DFT results

a (010)-oriented monoclinic Zr2PtNi surface [P2_1/m] (8.4 Å film) was studied in GGA-PBE, where its DOS within ~0.2 eV of EF equals 0.906 states/eV per atom.

Within r²SCAN, a neutral Mo-on-Ta antisite in TaWMo [I4mm] (27-atom cell, from the pure elements) is found to have a ΔEf of 0.36 eV.

Within GGA-PBE, a (111)-oriented beta-cobalt metal surface (22.1 Å film) is found to have a net magnetic moment μ of 1.64 μB/atom.

Within r²SCAN, monoclinic GeCSi2O8 [C2] is found to have an orientationally averaged effective hole mass (harmonic average) of 2.598 m_e and a ΔH_mix relative to GeSiO4 (C2221) and CSiO4 (C2221) of 26.63 meV per atom.

cubic KInGa2 [Fm-3m] was studied in GGA-PBEsol, where its bulk modulus B equals 33 GPa.

delafossite LaCuO2 was studied in r²SCAN, where its calculated lowest direct bandgap equals 2.791 eV.

Within GGA-PBE, neutral Mg_Pd (12-fold site) in tetragonal MgPd5P [P4/mmm] (28-atom cell, from the pure elements) (remark: doubtful: it includes the strain energy of another functional's geometry) is found to have a ΔEf of -0.06 eV.

Within PBE+D3(BJ), a sheet of Hf3ZrSSe7 [Cm] (1 layer) is found to have a VBM depth below vacuum of 5.57 eV.

Cl_O (site 3 of 3) in orthorhombic tantalum(V) oxide (Ta2O5) [Pmmn] (10% Cl) was studied in HSE06 (remark: doubtful: the moment doesn't fit the electron count, so bands are partly filled on this k-mesh), where its calculated largest energy gap near the Fermi level equals 3.375 eV, its calculated occupied-unoccupied gap equals 0.000 eV, its cell spin magnetic moment equals 0.737 μB and its maximum site-projected spin moment equals 0.297 μB. In experiments on undoped Ta2O5 (phase not stated), the band gap is 4.2 eV (300 K).

Within GGA-PBE, neutral Nb_Sn in cubic niobium stannide (32-atom cell, Sn-rich) (remark: doubtful: it includes the strain energy of another functional's geometry) is found to have a ΔEf of 0.32 eV.

A sheet of WSeTe [P63mc] (1 layer) was studied in HSEsol (remark: doubtful), where its VBM depth below vacuum equals 5.02 eV.

The (110) surface of rock-salt LuSe [Fm-3m] (5.9 Å film) was studied in GGA-PBE, where its workfunction equals 2.99 eV.

Within MACE-MPA-0 (machine-learned potential), a (001)-oriented orthorhombic Ta2NbSi6 surface [C222] (6.6 Å film) is found to have an E_surf of 1.95 J m-2.

monoclinic Mg5HgSTe2Se3 [Cm] was studied in GGA-PBEsol, where its average nearest-neighbor distance around Te (CN = 4) equals 2.752 Å and its average nearest-neighbor distance around Se (CN = 4) equals 2.609 Å.

a (001)-oriented tetragonal Fe2NiO3 surface [I4/mmm] (13.0 Å film) was studied in GGA-PBE, where its E_surf equals 0.11 J m-2.

Sn_In (site 1 of 4) in cubic indium metal (In) [I-43m] (1 in 29) was studied in GGA-PBE, where its substitution energy E_sub equals 0.13 eV.

a (111)-oriented cuprite dicopper oxide surface (10.0 Å film) was studied in GGA-PBE, where its E_vac − E_CBM equals 4.36 eV. In the lab, Cu2O (Pn-3m) shows an electron affinity of 3.1 eV (approximate value).

Within LAK, neutral V_Ga in hexagonal Hf5Ga3 [P6_3/mcm] (32-atom cell) is found to have a DOS within ~0.4 eV of EF of 0.712 states/eV per atom.

Neutral Sb_i in tetragonal LiSb [P4/mmm] (32-atom cell) was studied in rSCAN, where its DOS within ~0.4 eV of EF equals 0.309 states/eV per atom.

Ge substituting for Al in ScAlO3 [R3c] (1 in 8) was studied in mBJ, where its cell spin magnetic moment equals 1 μB and its maximum site-projected spin moment equals 0.461 μB.

Within rev-vdW-DF2, As_Se in 2H-tungsten(IV) selenide [P6_3/mmc] (1 in 16) is found to have a substitution energy E_sub of 1.50 eV.

Within PBE0, zinc-blende aluminum monophosphide is found to have a calculated largest energy gap near the Fermi level of 2.985 eV and a calculated occupied-unoccupied gap of 2.985 eV. When AlP (F-43m) is measured, the band gap is 2.42 eV (cubic).

Within GGA-PBEsol, the (11-20) surface of A-type Y2O3 [P-3m1] (7.3 Å film) (remark: doubtful: it includes the strain energy of another functional's geometry) is found to have an E_surf of 1.49 J m-2. In experiments on Y2O3 (cubic, Ia-3), the mean surface energy is 1.66 J/m² (surface enthalpy).

Within GGA-PBEsol, In_Cd in orthorhombic cadmium monoxide (CdO) [Cmc2_1] (under +1% of biaxial strain in the (11-20) plane, 25% In) is found to have a unit-cell parameter b of 6.364 Å, a c-axis length of 5.742 Å, a mean dopant–neighbour distance over the 4 closest atoms of 2.154 Å and a ΔV_atom/V_atom of 0.568 %.

Within GGA-PBEsol, a (100)-oriented orthorhombic WMnCo2P2 surface [Pmn2_1] (3.5 Å film) is found to have an E_surf of 2.52 J m-2.

orthorhombic CdAgAsO4 [Cmcm] was studied in HSE06@PBE, where its calculated band gap equals 1.77 eV.

LuNi2B2C [I4/mmm] was studied in GGA-PBEsol, where its cell length a equals 3.428 Å, its c-axis length equals 10.49 Å, its theoretical density equals 8.782 g/cm^3, its mean NN distance equals 1.834 Å and its shortest interatomic distance equals 1.489 Å. Experimentally, it has a = 3.462 Å (298 K).

The (11-20) surface of GaBP2 [R3m] (3.5 Å film) was studied in LDA, where its VBM depth below vacuum equals 5.84 eV.

a (11-20)-oriented trigonal YScAlN3 surface [P3m1] (7.9 Å film) was studied in MACE-MPA-0+D3(BJ) (machine-learned potential), where its E_surf equals 2.45 J m-2.

Within GGA-PBEsol, neutral V_Hf (site 2 of 3) in rhombohedral Hf5CN4 [R-3m] (30-atom cell) is found to have an average outward displacement of the defect's nearest neighbors of 0.071 Å and a max. displacement of host atoms of 0.072 Å.

Within HSE06+D3(BJ), the (11-20) surface of wurtzite MgO [P63mc] (5.0 Å film) is found to have a calculated band gap of 4.23 eV. In experiments on bulk MgO (Fm-3m), the band gap is 7.8 eV.

Within GGA-PBEsol, Ga substituting for Cd in CdZn3SO3 [Pm] (under +1.5% of biaxial strain in the (001) plane (on the ordered crystal's own axes), 1 in 4) is found to have a substitution energy E_sub of -0.82 eV.